{"formula": "tetragonal Pb₂HfSnO₆", "sg": "P4/mmm", "xc": "GGA-PBEsol", "volume [Å³/atom]": 13.7}
{"formula": "PbTiO2S", "sg": "Amm2", "case": "at 8 GPa", "xc": "GGA-PBE", "volume [Å³/atom]": 15.0}
{"formula": "V4HfCN4", "sg": "R3m", "xc": "GGA-PBEsol", "volume [Å³/atom]": 9.1}
{"formula": "tetragonal TaVO₅", "sg": "I4mm", "case": "pressurized to 4 GPa", "xc": "rev-vdW-DF2", "volume [Å³/atom]": 16.5, "measured": "TaVO5 (Pnma) at ambient pressure: volume 16.19 Å³/atom (diffraction)"}
{"formula": "orthorhombic Pb₃HfTi₂O₉", "sg": "Cmmm", "case": "pressurized to 2 GPa", "xc": "r2SCAN meta-GGA", "volume [Å³/atom]": 12.7}
{"formula": "orthorhombic ordered W₀.₇₅Mo₀.₂₅O₃", "sg": "Pmm2", "xc": "MACE-MPA-0 (machine-learned potential)", "volume [Å³/atom]": 14.5}
{"formula": "Pb5Si6", "sg": "C2/c", "case": "at 6 GPa", "xc": "TPSS", "volume [Å³/atom]": 22.0}
{"formula": "trigonal ZrW₂MoN₄", "sg": "P3m1", "case": "+1% axial strain in the [11-20] direction", "xc": "GGA-PBEsol", "volume [Å³/atom]": 10.4}
{"formula": "tetragonal NaBiPb₂O₆", "sg": "P4mm", "xc": "r2SCAN meta-GGA", "volume [Å³/atom]": 16.0}
{"formula": "monoclinic Fe₇Co₅Ni₂", "sg": "P2/m", "case": "-1% axial strain in the [001] direction", "xc": "MACE-MPA-0 (machine-learned potential)", "volume [Å³/atom]": 11.7}
{"formula": "monoclinic tungsten diarsenide", "sg": "C2/m", "case": "-1.5% axial strain in the [100] direction", "xc": "GGA-PBE", "volume [Å³/atom]": 17.2}
{"formula": "monoclinic HfSn₂SiO₈", "sg": "C2/m", "xc": "MACE-MPA-0 (machine-learned potential)", "volume [Å³/atom]": 11.3}
{"formula": "orthorhombic TaNbMoP₃", "sg": "Amm2", "case": "-2% axial strain in the [100] direction", "xc": "PET-MAD-S 1.6 (machine-learned potential)", "volume [Å³/atom]": 15.2}
{"formula": "hexagonal MoCrB₄", "sg": "P6/mmm", "case": "+1.5% axial strain in the [1-100] direction", "xc": "SevenNet-l3i5 (machine-learned potential)", "volume [Å³/atom]": 8.2}
{"formula": "rock-salt LiBr", "sg": "Fm-3m", "xc": "PBE+D3", "volume [Å³/atom]": 20.1, "measured": "volume 20.81 Å³/atom (diffraction)"}
{"formula": "trigonal WSeTe", "sg": "P3m1", "case": "(0001) plane strained biaxially by -3.6%", "xc": "PBE+rVV10L", "volume [Å³/atom]": 21.8}